Computed values

Q: What does r2SCAN give for Co3Pd (P-6m2)?
A: The net spin moment is 1.45 Bohr magnetons per atom.

Task: estimate the r2SCAN-L result for FeMn5 (Amm2) (remark: doubtful: it includes the strain energy of another functional's geometry).
Answer: formation enthalpy 0.15 eV atom⁻¹

Q: What does GLLB-SC give for Ga4AlNP4 (P1) (biaxially strained by -2.4% in the (001) plane)?
A: The computed smallest direct gap is 2.719 eV.

Q: What does LDA give for GaAu2Se3 (Cc) (same cell size and shape as Au2GaTe3)?
A: The density of states within about 0.4 eV of the Fermi energy is 0.497 states/eV per atom.

Task: estimate the r2SCAN result for ZnGaF5 (Immm) (-1.5% uniaxial strain along [100]).
Answer: hole effective mass (harmonic mean over directions) 1.807 mₑ and stress along the uniaxial loading direction (positive for tension) -3.609 GPa

Q: What does optPBE-vdW give for Sn2Al3MnY3 (P-62m)?
A: The density of states within about 0.2 eV of the Fermi energy is 0.641 states/eV per atom, the spin polarization P close to the Fermi level is -60.21 % and the maximum site-projected spin moment is 2.006 μ_B.

Q: What does rVV10 give for C6H2Cl2Te4 (P2_1/c) (remark: doubtful)?
A: The density of states within about 0.4 eV of the Fermi energy is 0.110 states/eV per atom.

Q: What does r2SCAN give for Zr2Ti2O (P4/mmm) (biaxially strained by +1.6% in the (110) plane)?
A: The density of states within about 0.2 eV of the Fermi energy is 0.967 states/eV per atom, the E_strain is 6.480 meV per atom and the half-trace of the in-plane stress tensor (compression negative) is 4.005 GPa.

Q: What does r2SCAN+D3(BJ) give for C14H4S12 (P-1) (+2.4% biaxial strain in the (010) plane)?
A: The hole effective mass (harmonic mean over directions) is 1.841 mₑ, the E_strain is 2.279 meV per atom and the half-trace of the in-plane stress tensor (compression negative) is 0.730 GPa.

Task: estimate the PET-OMAD-S (machine-learned potential) result for Cu2SrSnSe4 (I-42m) (at 4 GPa).
Answer: mean atomic volume 22.0 Å^3/atom

Q: What does MACE-MPA-0 (machine-learned potential) give for InPt4La2Si3 (P-4m2) (biaxially strained by -1% in the (001) plane)?
A: The mean atomic volume is 19.6 Å^3/atom.

Task: estimate the rev-vdW-DF2 result for InLaSe3 (R3m).
Answer: hole effective mass (harmonic mean over directions) 0.779 mₑ, Hill shear modulus 14.34 GPa, Young's modulus (Voigt–Reuss–Hill average) 37.47 GPa, c11 64.39 GPa and c12 24.28 GPa

Q: What does r2SCAN give for PdLi2Ba (Cmcm)?
A: The formation enthalpy is -0.30 eV atom⁻¹.

Q: What does evGW0@r2SCAN give for C14H8S2 (P2_1/c)?
A: The computed VBM–CBM gap is 4.62 eV.
Measurements on it find an optical gap of 3.25 eV (powder, absorption edge in diffuse reflectance).

Q: What does PET-MAD-S 1.6 (machine-learned potential) give for Ga6P2AsSb3 (P3m1)?
A: The c44 is 33.04 GPa, the VRH Poisson's ratio is 0.246, the empirically estimated Vickers hardness is 5.476 GPa, the longitudinal sound velocity v_l (polycrystalline) is 4.583 km s⁻¹, the v_t (polycrystal) is 2.661 km s⁻¹ and the θ_D^el is 301.2 K.

Task: estimate the PET-OMat-S (machine-learned potential) result for alpha-AgSbS2 (C2/c) (biaxially strained by +1.2% in the (100) plane).
Answer: mean atomic volume 24.9 Å^3/atom
Experiment gives unstrained AgSbS2 (C2/c) a volume of 23.17 Å³/atom (diffraction).

Q: What does PBEsol give for Lu2PN2 (I4/mmm) (remark: doubtful: the cell is unstable against strain in DFT)?
A: The c11 is 159.8 GPa, the c12 is 55.74 GPa, the c13 is 36.07 GPa, the c33 is 187.2 GPa and the c44 is 35.50 GPa.

Q: What does PBEsol give for V2CuO6 (P-1) (-2% [001] uniaxial strain)?
A: The hole effective mass (harmonic mean over directions) is 3.957 mₑ, the maximum site-projected spin moment is 0.559 μ_B, the E_strain is 0.885 meV per atom and the stress along the uniaxial loading direction (positive for tension) is -1.113 GPa.
Experiment gives V2CuO6 (P-1) an ordered moment of 0.72 μB (for Cu, assuming one of two possible magnetic structures, extrapolated to 0 K, by neutron diffraction, on a powder).

Task: estimate the r2SCAN result for Na2KCsTe2 (Pmma).
Answer: mean atomic volume 38.1 Å^3/atom

Task: estimate the LDA result for VSiP (P4/nmm).
Answer: formation enthalpy -0.62 eV atom⁻¹

Q: What does r2SCAN give for AuSbTe (C2/m)?
A: The mean atomic volume is 28.9 Å^3/atom.

Task: estimate the PET-OMat-S (machine-learned potential) result for CuNi4Nd (Cmmm) (biaxially strained by -1.5% in the (001) plane).
Answer: mean atomic volume 13.9 Å^3/atom

Task: estimate the optB88-vdW result for Cd3SbCl3 (Pm-3m).
Answer: B_0 47 GPa

Task: estimate the RPA@r2SCAN result for Cr2Ti2C3 (R3m) (remark: doubtful: it includes the strain energy of another functional's geometry).
Answer: formation enthalpy -0.33 eV atom⁻¹

Q: What does r2SCAN give for WTi2ZrC4 (C2/m)?
A: The ⟨d_NN⟩ (Ti site, 6-fold coordination) is 2.194 Å.

Task: estimate the PBEsol result for UAsTe (P4/nmm) (remark: without LO-TO splitting).
Answer: maximum zone-center phonon frequency (no LO-TO splitting) 193 1/cm

Q: What does r2SCAN give for W2V12SiGe (Fm-3)?
A: The density of states within about 0.4 eV of the Fermi energy is 0.880 states/eV per atom.

Q: What does r2SCAN give for InScY6N8 (P2/m) (-1.5% (100) biaxial strain, out-of-plane dimension fixed)?
A: The computed VBM–CBM gap is 0.85 eV.

Task: estimate the rev-vdW-DF2 result for TeBiCl (P3m1).
Answer: B_0 23 GPa
As measured, TeBiCl (hexagonal layered low-pressure phase, P63mc) has a bulk modulus of 29 GPa (high-pressure powder XRD).

Task: estimate the r2SCANh result for Pb4CdTe5 (C2/m).
Answer: computed smallest direct gap 1.646 eV

Task: estimate the SevenNet-0 (machine-learned potential) result for Pd3Sc4 (R-3m).
Answer: B_0 90 GPa

Q: What does PBEsol give for Hf2Ni2GaBi (P-4m2)?
A: The frequency of the lowest Γ-point optical mode (negative values denote imaginary frequencies) is 75.71 1/cm.